When a neutral As interstitial in SrCu4As2 [P42/mnm] (28-atom cell) is calculated with MS1, the near-Fermi-level density of states (DOS, window half-width ≈ 0.4 eV) is 0.275 states/eV per atom.
We ran DFT (PBEsol) on the (11-20) surface of MoCrC [P3m1] (4.4 Å film) and found that its surface energy σ is 3.47 J/m².
We ran DFT (PBEsol) on the PtPd2Ge4 (11-20) surface [R-3m, no. 166] (film thickness 3.9 Å) and found that its near-Fermi-level density of states (DOS, window half-width ≈ 0.2 eV) is 0.620 states/eV per atom.
We ran HSE06 hybrid DFT on a neutral Al antisite on the Nb site (5-fold site) in ScAlNb2O8 [Cm, no. 8] (36-atom cell, chemical potentials of the pure elements) (remark: doubtful) and found that its defect formation enthalpy ΔHf is 5.12 eV.
When CsKAgSb [Ama2, no. 40] is calculated with HSE06 hybrid DFT (remark: doubtful), the hole conductivity effective mass (directional harmonic mean) is 1.557 m₀.
We ran HSE06 hybrid DFT on Sc6FeZn5 [Immm, no. 71] and found that its near-Fermi-level density of states (DOS, window half-width ≈ 0.4 eV) is 0.472 states/eV per atom.
We ran DFT-LDA on the LiTiTe2 (10-10) surface [P-3m1, no. 164] (film thickness 10.1 Å) and found that its total magnetic moment per atom is 0.15 μ_B/atom.
We ran r2SCAN meta-GGA on Sr4Sb2O [I4mm, no. 107] and found that its electron effective mass m* is 0.24 m₀.
When Li4Tl2Al2Se3S5 [P1] is calculated with r2SCAN meta-GGA (remark: doubtful: it includes the strain energy of another functional's geometry), the E_form is -1.09 eV atom⁻¹.
When a neutral As vacancy (4-fold site) in Sr2Pd4PAs3 [P-4m2] (40-atom cell) is calculated with r2SCAN+SOC, the near-Fermi-level density of states (DOS, window half-width ≈ 0.4 eV) is 0.496 states/eV per atom.
We ran r2SCAN meta-GGA on CrZn8 [I4/mmm, no. 139] and found that its atomic volume is 14.2 Å³ per atom.
When AlNbO4 (aluminum niobate) [C2/c, no. 15] is calculated with vdW-DF3-opt2, the atomic volume is 9.6 Å³ per atom.
When the Sc4Pd5Ag (110) surface [P4/mmm, no. 123] (film thickness 9.3 Å) is calculated with DFT (PBEsol), the workfunction is 3.88 eV.
When the MgLaCu2 (10-10) surface [P63/mmc, no. 194] (film thickness 7.9 Å) is calculated with HSE03, the workfunction is 3.00 eV.
When the (100) surface of Mg8Bi [I4/mmm] (9.7 Å film) is calculated with DFT (PBEsol), the workfunction is 3.55 eV.
We ran HSE06 hybrid DFT on the Sr5SSe4 (100) surface [I4/mmm, no. 139] (film thickness 4.4 Å) and found that its EA is 1.93 eV.
When a two-dimensional crystal of CrI3 (chromium triiodide) [R-3, no. 148] (number of layers: 2) is calculated with r2SCAN+rVV10, the total magnetic moment per atom is 0.75 μ_B/atom.
When an Al dopant on a Zn site (next to 4 S) in Zn4S3Te [P-4m2, no. 115] (1 of 16 replaced) is calculated with HSE06 hybrid DFT, the calculated width of the largest electronic gap close to EF is 1.783 eV and the calculated electronic gap between occupied and empty levels is 0.000 eV.
When MgAlGaTe4 [C2, no. 5] is calculated with HSE06 hybrid DFT, the unit cell dimension a is 8.796 Å, the unit cell dimension b is 11.84 Å, the lattice parameter c is 6.221 Å, the D_calc is 4.580 g/cm³, the ⟨dNN⟩ is 2.655 Å and the average distance from Ga to its 4 nearest neighbors is 2.641 Å.
When the Cd4HgS3Te2 (010) surface [Cm, no. 8] (film thickness 8.6 Å) is calculated with r2SCAN+D4, the surface energy σ is 0.38 J/m².
When the (10-11) surface of 4H-Ag [P63/mmc] (9.0 Å film) is calculated with SCC-DFTB (tight binding), the surface energy σ is 1.17 J/m². In the lab, Ag (Fm-3m) shows a mean surface energy of 1.13 J/m².
We ran DFT (PBEsol) on a neutral Si antisite on the Sn site (next to 1 C) in Sn2Si4C3Ge3 [P1, no. 1] (24 atoms per supercell) and found that its near-Fermi-level density of states (DOS, window half-width ≈ 0.4 eV) is 0.184 states/eV per atom.
When tetragonal silver indium selenide is calculated with DFT (PBEsol), the atomic volume is 27.3 Å³ per atom. In the lab, it shows a volume of 27.00 Å³/atom (diffraction).
When a neutral Si vacancy defect in YRuSi [P4/nmm, no. 129] (24-atom cell, chemical potentials of the pure elements) is calculated with vdW-DF-cx (remark: doubtful: it includes the strain energy of another functional's geometry), the defect formation enthalpy ΔHf is 4.51 eV.